Simulation summary

With HSE, we obtain for a (100) film of Sc2PdSi2 (about 13 Å thick (on the ordered crystal's own axes), with Mg for the outermost Sc) a calculated E_gap of 0.00 eV.

Calculations on tin substituting for aluminum (Sn_Al) in MoPd₆Al (space group P4/mmm, #123) (1 out of 4) with HSE12s yield a N(E) within ~0.4 eV of EF of 0.305 states/eV per atom, a spin polarisation near the Fermi level of 42.96 % and a maximum local spin moment of 1.741 Bohr magnetons.

With MS-B86bl, we obtain for Ca₄Cd₃Ag (space group Im3̄m, #229) (remark: doubtful: it includes the strain energy of another functional's geometry) a ΔEf of -0.32 eV atom⁻¹.

Calculations on a neutral magnesium-on-yttrium antisite (Mg_Y) in MgY₃N (space group Pm3̄m, #221) (40-atom supercell) with r²SCAN yield a N(E) within ~0.4 eV of EF of 0.721 states/eV per atom.

With GGA-PBEsol, we obtain for the neutral iron vacancy (V_Fe) in Fe₂AlSi (space group Pm3̄m, #221) (32-atom cell, chemical potentials of the pure elements) a formation energy of 1.60 eV.

With HSE, we obtain for Si substituting for O (site 3 of 4) in YInO3 (space group P63cm) (1 in 18) a calculated widest DOS gap near the Fermi level EF of 1.851 eV and a calculated gap between the highest occupied and lowest unoccupied levels of 0.000 eV. As measured, undoped YInO3 (P63cm) has a band gap of 3.8 eV (powder, diffuse reflectance edge).

With HSE, we obtain for the (110) surface of CaZn (space group Pm-3m) (5.1 Å film) an electron work function of 3.06 eV.

With r²SCAN, we obtain for P substituting for N in Y2CN2O2 (space group P-3m1) (1 in 18) a unit-cell edge length a of 3.724 Å, a c-axis length of 8.252 Å, a d_avg (doped site to nearest atom) of 1.605 Å and a volume change per atom of 1.757 %.

Calculations on Rb₄RhO₄ (space group C2/m, #12) with GGA-PBEsol yield a maximum local spin moment of 1.538 Bohr magnetons and a median of the optical transition energies of 5.183 eV.

Calculations on the (001) surface of perovskite YGaO₃ (slab thickness = 7.9 Å) with GGA-PBEsol yield an electron affinity χ of 3.38 eV.

Calculations on Fe3Co3Pd (space group I4mm) with GGA-PBEsol yield a net spin moment of 1.91 μB/atom.

Calculations on HfTaSeTeS₂ (space group Pm, #6) with r²SCAN yield a N(E) within ~0.4 eV of EF of 0.401 states/eV per atom.